PET-MAD-S 1.6 (machine-learned potential) predicts that HfTi2Sn (space group Pmmm) (remark: without LO-TO splitting) has a highest-frequency Γ mode without LO–TO splitting of 220 1/cm.
HISS+SOC predicts that CaAu2GeSe2Te2 (space group C2, #5) (cell parameters taken from Au2CaSiSe2Te2) has a theoretical direct gap E_g,dir of 0.381 eV.
GGA-PBEsol gives Co2FeSi (space group Fm-3m) (-3.6% uniaxial strain along [001], other dimensions held) a lowest optical phonon frequency at Γ (imaginary shown as negative) of 216.9 1/cm.
optB88-vdW gives Pb4SSe2Te (space group P2/m) (+0.8% biaxial strain in the (001) plane) a V/N of 31.3 Å³/atom.
HSE gives RhIr2V (space group P4/mmm, #123) (+1% biaxial strain parallel to (110)) a lowest optical phonon frequency at Γ (imaginary shown as negative) of 78.97 1/cm.
MACE-MPA-0 (machine-learned potential) gives GaInNb4 (space group C2/m, #12) (remark: without LO-TO splitting) a highest-frequency Γ mode without LO–TO splitting of 187 1/cm.
PBE0 gives B4PAs2Sb (space group Pmm2, #25) a theoretical direct gap E_g,dir of 2.173 eV.
GGA-PBEsol gives PbLiNa2 (space group F-43m, #216) a bulk modulus B_0 of 20 GPa.
HISS predicts that In2LiAuO4 (space group P-6m2, #187) (under an applied pressure of 4 GPa) has a theoretical bandgap of 1.60 eV.
GFN1-xTB (tight binding) gives B4P2AsSb (space group R3m) a bulk modulus B_0 of 151 GPa.
r²SCAN gives MnCa2O2Cl2 (space group I4/mmm, #139) (remark: doubtful: it includes the strain energy of another functional's geometry) a formation energy per atom of -2.55 eV atom⁻¹.
GGA-PBEsol gives Ga3MgCa (space group I-4m2, #119) an elastic tensor component C33 of 122.1 GPa, an elastic tensor component C44 of 41.86 GPa, a Poisson's ratio (Hill) of 0.213, a longitudinal sound speed in the polycrystalline material of 4.839 km/s, an aggregate shear-wave velocity V_S of 2.921 km/s and a θ_D^el of 352.2 K.
GGA-PBEsol predicts that Al5Ga3Sr2 (space group P-4m2, #115) has a theoretical bandgap of 0.00 eV.
GGA-PBEsol predicts that Pd2Nb5Hf (space group Immm, #71) (-2% biaxial strain parallel to (100)) has a density of states N(E) averaged over approximately E_F ± 0.2 eV of 0.977 states/eV per atom, an E_strain of 5.793 meV/atom and a half-trace of the in-plane stress tensor (compression negative) of -2.823 GPa.
r²SCAN predicts that TiHf2Si6 (space group C222, #21) has a density of states N(E) averaged over approximately E_F ± 0.2 eV of 0.362 states/eV per atom.
PET-OMat-S (machine-learned potential) gives SnInAgSe4 (space group I-4, #82) an isotropic average of the lattice thermal conductivity tensor at 300 K of 2.000 W/mK, a basal-plane (⊥ c) lattice thermal conductivity at T = 300 K of 1.949 W/mK, a κ_L along the c axis at 300 K of 2.100 W/mK and a directionally averaged lattice thermal conductivity at 300 K without isotope scattering of 2.012 W/mK. In the lab, SnInAgSe4 (alloy, I-42d) shows a thermal conductivity of 0.47 W/(m K) (295 K).
GGA-PBEsol gives Al2GeSe (space group I-42d, #122) (+3% biaxial strain parallel to (001)) (remark: without LO-TO splitting) a highest-frequency Γ mode without LO–TO splitting of 370 1/cm.
TPSS predicts that Ir3TiO8 (space group R-3, #148) has a density of states N(E) averaged over approximately E_F ± 0.4 eV of 0.452 states/eV per atom.
rVV10 gives Li2HfI6 (space group R-3) (remark: without LO-TO splitting) a highest-frequency Γ mode without LO–TO splitting of 229 1/cm.
r²SCAN+D3(BJ) gives 2H-WS2 (space group P6_3/mmc, #194) (under an applied pressure of 3 GPa) a relative volume variation of -4.852 %.
mBEEF predicts that Tl2AgAsTe2 (space group I-4m2, #119) has a density of states N(E) averaged over approximately E_F ± 0.2 eV of 0.108 states/eV per atom.
HISS+SOC predicts that TiGe (space group P6_3/mmc, #194) has a theoretical bandgap of 0.00 eV.
BEEF-vdW gives CuNiCo (space group P4mm, #99) a density of states N(E) averaged over approximately E_F ± 0.2 eV of 1.099 states/eV per atom, an electron spin polarization in an energy window around E_F of -67.77 % and a largest local magnetic moment (spin contribution) of 1.739 μB.
GGA-PBEsol gives Ga2ZnS2Te2 (space group C2, #5) an aggregate shear-wave velocity V_S of 2.182 km/s and a θ_D^el of 246.4 K.
GGA-PBEsol gives Ta2ZrMoSi2 (space group Fmm2, #42) a longitudinal sound speed in the polycrystalline material of 5.807 km/s, an aggregate shear-wave velocity V_S of 3.245 km/s and a θ_D^el of 426.1 K.
HSE predicts that LiKTe (space group P-6m2, #187) (cell parameters taken from KLiSe) has a theoretical direct gap E_g,dir of 3.330 eV.
HSE gives Zr2RuCo3 (space group R-3m) (remark: doubtful: the cells may be in different spin or electronic states, so their differences needn't come from the stated change) a V/N of 14.0 Å³/atom.
GW (G0W0@HSE06) gives ZnBaOSe (space group P6_3mc, #186) (cell parameters taken from BaZnOS) a theoretical bandgap of 4.07 eV.
DFT-LDA predicts that Al2Y4O (space group I4/mmm, #139) (cell parameters taken from Y4In2O) (remark: doubtful: the average over energy may be far from the value at the Fermi level itself, and can even change the other way) has a density of states N(E) averaged over approximately E_F ± 0.2 eV of 0.620 states/eV per atom.
r²SCAN predicts that Pd2Ti (space group I4/mmm, #139) (-2% uniaxial deformation along [001]) has a density of states N(E) averaged over approximately E_F ± 0.2 eV of 0.646 states/eV per atom, a ⟨v_F⟩ of 3.286 10⁵ m/s, an E_strain of 2.703 meV/atom and a uniaxial stress (tension positive) of -3.009 GPa.
PET-OMat-S (machine-learned potential) gives Hg3SSeTe (space group Imm2, #44) (remark: without LO-TO splitting) a highest-frequency Γ mode without LO–TO splitting of 200 1/cm.
PET-OMAD-S (machine-learned potential) predicts that NiPd3In4 (space group Im-3m) has a VRH shear modulus G of 36.17 GPa, a Young's modulus (Voigt–Reuss–Hill average) of 99.22 GPa, a maximum phonon frequency at Γ (simulation cell) of 189.8 1/cm, a ΔH_mix relative to PdIn (Pm-3m) and NiIn (Pm-3m) of 16.93 meV/atom, a Poisson's ratio (Hill) of 0.372 and a longitudinal sound speed in the polycrystalline material of 4.119 km/s.